PBE+D3 run on cubic CsRbCaZnBr6 in #216 finished: ΔEf = -1.88 eV/atom
GGA-PBEsol run on orthorhombic palladium disulfide in #61 (remark: doubtful: it includes the strain energy of another functional's geometry) finished: ΔEf = -0.33 eV/atom; vs experimental value: formation enthalpy = -81.2 kJ/mol (298 K)
PET-OMat-S (machine-learned potential) run on CrFe4B2Si in I4/mcm finished: ΔEf = -0.33 eV/atom
PBE+D3(BJ) run on monoclinic ordered BiSbS1.5Se1.5 in #6 finished: ΔEf = -0.37 eV/atom
GGA-PBEsol run on rhombohedral Ru4Co3 in #166 finished: ΔEf = 0.20 eV/atom
rev-vdW-DF2 run on PbSb2Te4 in R-3m finished: ΔEf = -0.20 eV/atom
PET-MAD-S 1.6+D3(BJ) (machine-learned potential) run on trigonal CaCd2As2 in #164 finished: ΔEf = -0.76 eV/atom
GGA-PBE run on cubic Sc4Pd3PtSb4 in #215 (remark: doubtful: it includes the strain energy of another functional's geometry) finished: ΔEf = -1.02 eV/atom
GGA-PBEsol run on Ru2Ni2SnGeSi2 in Pm (remark: doubtful: it includes the strain energy of another functional's geometry) finished: ΔEf = -0.38 eV/atom
SevenNet-l3i5 (machine-learned potential) run on tetragonal iron monosulfide (remark: doubtful: it includes the strain energy of another functional's geometry) finished: ΔEf = -0.55 eV/atom; vs experimental value: FeS (α, P-62c): formation enthalpy = -100 kJ/mol (298 K)
PET-OMat-S (machine-learned potential) run on orthorhombic ordered Zn0.6Cd0.4S0.8Te0.2 in #44 finished: ΔEf = -0.65 eV/atom
PET-OMat-S (machine-learned potential) run on tetragonal Fe3RuZn2Ge2 in #107 finished: ΔEf = 0.04 eV/atom
GGA-PBE run on B20 nickel monosilicide in #198 finished: ΔEf = -0.41 eV/atom; vs experimental value: NiSi (Pnma): formation enthalpy = -86.3 kJ/mol, or -0.447 eV/atom
GGA-PBE run on orthorhombic WMnCo2P2 in #31 (remark: doubtful: it includes the strain energy of another functional's geometry) finished: ΔEf = -0.52 eV/atom
PET-OMat-S (machine-learned potential) run on monoclinic CoC2N2S2 in #12 (remark: doubtful: it includes the strain energy of another functional's geometry) finished: ΔEf = 0.13 eV/atom; vs experimental value: formation enthalpy = 101 kJ/mol (298 K)
PET-MAD-S 1.6 (machine-learned potential) run on D023-ZrGa3 in I4/mmm finished: ΔEf = -0.52 eV/atom